{"formula": "orthorhombic ordered LiY₇Sn₀.₅Si₇.₅", "sg": "Pmm2", "xc": "r2SCAN", "Young's modulus [GPa]": 139}
{"formula": "monoclinic Cu₅TaO₆", "sg": "C2/m", "xc": "r2SCAN+U+rVV10", "density [g/cm³]": 7.00, "energy above competing phases [meV/atom]": 54}
{"formula": "triclinic Sc₇HfW₁₁SbO₄₈", "sg": "P1", "case": "neutral O vacancy defect (Vac_O)", "xc": "r2SCAN", "change of the net moment by a vacancy [μB]": 0.00}
{"formula": "Li2ScGe2", "sg": "I4/mmm", "xc": "r2SCAN", "density [g/cm³]": 3.97, "energy above competing phases [meV/atom]": 46, "cohesive energy [eV/atom]": 3.53, "states at Fermi level [per eV per atom]": 0.24}
{"formula": "triclinic PbCu₁₆Al₁₆Te₁₅S₁₆", "sg": "P1", "xc": "B3LYP", "computed band gap with spin-orbit coupling [eV]": 1.46, "density [g/cm³]": 4.42, "energy above competing phases [meV/atom]": 73}
{"formula": "tetragonal ZnSnSb₂", "sg": "I-42d", "xc": "HSE06+D3", "formation energy [eV/atom]": -0.05}
{"formula": "TeO3", "sg": "P42/nmc", "xc": "HSE06", "computed least direct gap [eV]": 2.83, "computed band gap with spin-orbit coupling [eV]": 2.84, "expt.": "TeO3 (VF3-type rhombohedral (phase I, beta-TeO3), R-3c): band gap 3.25 eV (powder)"}
{"formula": "Ag2AuGe", "sg": "Pmmn", "xc": "r2SCAN", "volume [Å³/atom]": 17.5}
{"formula": "monoclinic La₄Y₂O₉", "sg": "C2/m", "case": "(20-1)-oriented surface", "xc": "G0W0 from r2SCAN, with the vacuum from r2SCAN", "remark": "edges about 0.5 eV higher on a face of like energy", "electron affinity by G0W0 at the most stable face [eV]": 0.95, "ionisation energy by G0W0 at the most stable face [eV]": 6.90}
{"formula": "hexagonal Sr₄CuSbTe₃", "sg": "P6₃/mmc", "case": "neutral Te vacancy defect (Vac_Te), under tellurium-rich conditions", "xc": "r2SCAN+rVV10", "formation energy [eV]": 4.55}
{"formula": "monoclinic B₅C₆N₅", "sg": "Cm", "case": "H interstitial (Hᵢ)", "xc": "r2SCAN+rVV10, against HSE06's band edges", "defect's donor level, below the conduction-band bottom [eV]": 0.54, "defect's acceptor level, above the valence-band top [eV]": 1.07, "defect's deepest level, from the nearer band edge [eV]": 0.54, "formation energy of interstitial H⁺ at the valence-band top [eV]": 1.29}
{"formula": "rhombohedral PtGe₂₃N₃₂", "sg": "R-3m", "xc": "r2SCANh", "formation energy [eV/atom]": -0.04}
{"formula": "orthorhombic Cd₁₄SnSe₁₆", "sg": "Cmm2", "xc": "r2SCAN+rVV10", "density [g/cm³]": 5.55, "energy above competing phases [meV/atom]": 23, "cohesive energy [eV/atom]": 2.78}
{"formula": "triclinic ordered Hg₀.₂₅Zn₀.₇₅Ga₀.₅Al₀.₅AsS", "sg": "P1", "xc": "r2SCAN", "density [g/cm³]": 4.83, "cohesive energy [eV/atom]": 3.22}
{"formula": "orthorhombic FeOF", "sg": "Cmmm", "xc": "r2SCAN+U", "volume [Å³/atom]": 11.0}
{"formula": "realgar (As₄S₄)", "case": "(10-2)-oriented surface", "xc": "r2SCAN+rVV10", "surface energy [J/m2]": 0.19}